Calculated properties

1. I1 Sb1 Se1 in F-43m, #216: r²SCAN+rVV10 formation energy -0.33 eV/atom; vs measured: I1 Sb1 Se1 (Pnma): formation enthalpy = -22.3 kcal/mol (vapour pressure measurement)
2. ScIrPd2H2 in I4/mmm: GGA-PBEsol formation energy -0.51 eV/atom
3. La4RuPb12 in Im-3m, no spin: r²SCAN formation energy -0.40 eV/atom
4. Zr2WC2P in P3m1: r²SCAN formation energy -0.69 eV/atom
5. Ba3 Ir4 Pb4 in I-43m, #217: GGA-PBEsol formation energy -0.20 eV/atom
6. Ge1 Te4 Zr1 in Cmc21, #36: r²SCAN+D4 formation energy -0.60 eV/atom
7. S6 Ti2 Zr1 in P-31m, #162: r²SCAN formation energy -1.58 eV/atom
8. Ca2 Hg1 Mg1 in Fm-3m, #225: GGA-PBEsol formation energy -0.34 eV/atom
9. Br1 H2 Li2 N1 in Cmm2, #35: HSE06+D3 formation energy -0.92 eV/atom
10. Ga1 P1 Ru3 Si1 in P212121, #19: r²SCAN formation energy -0.52 eV/atom
11. Al2 Ga1 Ti1 in I4/mmm, #139: r²SCAN+rVV10 formation energy -0.45 eV/atom
12. K1 N1 O2 W1 in Pbcm, #57: r²SCAN+rVV10 formation energy -1.78 eV/atom
13. Cs2 O5 Te2 in Imm2, #44: r²SCAN formation energy -1.44 eV/atom
14. As1 Cu1 Zn1 in F-43m, #216: HSE formation energy -0.12 eV/atom
15. alpha-SnO in P4/nmm, #129: HSE formation energy -1.21 eV/atom; vs measured: formation enthalpy = -285.8 kJ/mol, or -1.481 eV/atom (298 K, Barin thermochemical tables)
16. Li3 O4 Os1 in Cmmm, #65: r²SCAN formation energy -1.74 eV/atom
17. Sr2Pt2I in P63/mmc: r²SCAN+rVV10 formation energy -1.21 eV/atom
18. Mg2 Mo2 O8 W1 in Cmc21, #36: r²SCAN formation energy -2.44 eV/atom
19. Bi2 Cl1 I5 in Cm, #8: r²SCAN+rVV10 formation energy -0.62 eV/atom
20. Cu4GeS4 in P21/c: r²SCAN+rVV10 formation energy -0.32 eV/atom
21. As7 Cl2 Ga9 S2 in Cmc21, #36: vdW-DF3-opt2 formation energy -0.50 eV/atom
22. Li2Pb in I4/mmm: r²SCAN formation energy -0.37 eV/atom
23. Ni2PtGa3 in Cmmm: r²SCAN formation energy -0.49 eV/atom
24. H3 Li2 Na1 in Cmc21, #36: r²SCAN formation energy -0.37 eV/atom